Simulation summary

Within hybrid DFT (HSE06), Th2AsON [P3m1] is found to have a heat of formation of -2.43 eV per atom.

Within r²SCAN+rVV10, the (310) face of Rb2Pb2O3 [I213] is found to have a surface energy of 0.52 J/m^2.

The (103) face of GdSi2 [I41/amd] was studied in DFT (r2SCAN), where its surface energy equals 0.75 J/m^2.

Within DFT (r2SCAN), the (210) face of Zr3Zn2O [P4132] is found to have a surface energy of 1.76 J/m^2.

Ba2GeSe4 [P21/m] was studied in r²SCAN+rVV10, where its shear modulus of elasticity equals 16 GPa and its E-modulus equals 40 GPa.

ordered CdTe0.2Se0.8 [I-4m2] was studied in r²SCAN+rVV10, where its heat of formation equals -0.68 eV per atom.

Within DD-r²SCANH with spin-orbit coupling, NaTa3O8 [C2/c] is found to have an energy by which the lowest direct gap exceeds the band gap with the DD-r2SCANH functional of 0.11 eV.

Within DFT (r2SCAN), ErFe3Ge2 [P63/mmc] is found to have an average energy of a set of vacancies of 1.31 eV.

Within DFT (r2SCAN), BiCu3S3 [P212121] is found to have a heat of formation of -0.29 eV per atom. When it is measured, the formation enthalpy is -0.311 eV per atom (at 298 K, by electromotive force measurements).

Zr3Te2 [I4/mmm] was studied in r²SCAN+D4, where its D_calc equals 6.75 g/cm3, its E_compound − E_competing phases equals 37 meV/atom and its Fermi-level density of states equals 0.37 per eV per atom.

Within DFT (r2SCAN), Li3Rh2Bi2 [R3m] is found to have a net spin moment of 0.00 Bohr magnetons per atom.

Within DFT (r2SCAN), the (10-17) face of Ba2Nb15O32 [R-3] (remark: perhaps lowered by a distortion) is found to have a surface energy of 1.23 J/m^2.